* PtNi2CoHf2Si4 (Cm): DFT-r2SCAN magnetization M 0.2 Bohr magnetons per atom
* AgAl4 intermetallic (R-3m), (10-11)-oriented surface, film thickness 5.0 Å: DFT-PBEsol (remark: doubtful) DOS within ~0.2 eV of E_F 0.464 states/eV per atom
* Zr2Fe intermetallic (I4/mcm), (101)-oriented surface, film thickness 10.4 Å: DFT-r2SCAN DOS within ~0.2 eV of E_F 1.092 states/eV per atom
* AgInS2 (silver indium sulfide) (Pna2_1), (010)-oriented surface, film thickness 8.2 Å: WC computed band gap 1.3 eV [experiment: bulk AgInS2 (Pna21): band gap 1.98 eV (300 K, polarized electroreflectance)]
* ordered InTe0.5Se0.25S0.25 (Pm), atomically thin sheet, thickness 1 layer: DFT (LDA) ionization potential 5.9 eV
* rock-salt HfN (Fm-3m), O on the N site, 1 out of 16: DFT-PBEsol substitution energy E_sub -0.9 eV
* ordered PtS1.5Te0.5 (P3m1), N on the S site (site 2 of 3), 1 out of 12: PBE+D3(BJ) DOS within ~0.4 eV of E_F 0.277 states/eV per atom
* Na3BiO4 (sodium bismuth oxide) (I-42m), (100)-oriented surface, film thickness 7.9 Å: MACE-MPA-0 (machine-learned potential) surface energy σ 0.7 J/m2
* ordered InSe0.5S0.5 (R3m): PBEsol+D3(BJ) m_h* (harmonic average over directions) 0.186 mₑ
* Sc3InGa2N6 (scandium indium gallium nitride) (P3m1): PBEsol0 computed band gap 3.0 eV
* massicot (PbO), neutral Cu interstitial, 32 atoms/cell: rVV10 maximum atomic displacement in the host lattice 0.299 Å
* PdNiSi (palladium nickel silicide) (Cm): DFT-PBEsol length of lattice vector a 6.304 Å, lattice parameter b 11.21 Å, length of lattice vector c 3.188 Å
* Al5In3Ga4As12 (aluminum indium gallium arsenide) (P1): WC (remark: doubtful: it includes the strain energy of another functional's geometry) formation energy -0.3 eV/atom
* ordered Ga0.5Al0.5Sb (R3m), (11-20)-oriented surface, film thickness 6.5 Å: DFT-PBEsol ⟨d_NN⟩ 2.655 Å, height difference between the highest and lowest nuclei in the film 4.905 Å, minimum interatomic distance 2.640 Å
* ordered Hf0.25Zr0.25Ti0.5GeSi (C222): PET-OMAD-S (machine-learned potential) shear modulus (VRH average) 86.99 GPa, Young's modulus E in the Hill approximation 211.0 GPa, largest normal-mode wavenumber at the simulation cell's Brillouin-zone center 374.3 cm⁻¹, ZrTiGe2Si2–HfTiGe2Si2 mixing energy (F222 endmembers as reference) -0.257 meV per atom, ν_H 0.213, longitudinal sound speed in the polycrystalline material 5.947 km s⁻¹
* ordered Sn0.25Si0.75 (R3), Ga on the Sn site (site 3 of 3), 1 out of 6: DFT-PBE length of lattice vector a 6.947 Å, length of lattice vector c 20.05 Å, average bond length at the dopant site (4 nearest neighbors) 2.501 Å, relative change in volume per atom -1.974 %
* CeFeCoGe2 (cerium iron cobalt germanide) (I-4m2), (100)-oriented surface, film thickness 6.0 Å: DFT-PBEsol (remark: doubtful) surface energy σ 1.9 J/m2
* ordered In0.25Ga0.75S (P3m1), Cl on the S site (site 2 of 4), 1 out of 16: PBE+D3(BJ) substitution energy E_sub 0.5 eV
* ordered PbSe0.5Te0.5 (R-3m), (11-20)-oriented surface, film thickness 9.0 Å: DFT-PBE surface energy σ 0.2 J/m2
* TaNb4N5 (P-6m2), neutral Ta vacancy, 40-atom cell: r2SCAN+rVV10 DOS within ~0.4 eV of E_F 0.185 states/eV per atom
* HfSn3S8 (C2/m): DFT-PBE computed band gap 0.5 eV
* Si4Ge3C (P3m1): DFT-PBEsol DOS within ~0.4 eV of E_F 0.134 states/eV per atom
* NbPS (Immm), neutral Nb vacancy, 30-atom cell, from the pure elements: DFT-PBEsol energy of formation 2.7 eV
* Al3Ag (Pm-3m): DFT-PBE (remark: doubtful: the cell and its end members may not have kept one structure) ΔE_mix vs. Fm-3m Al and Fm-3m Ag 33.44 meV per atom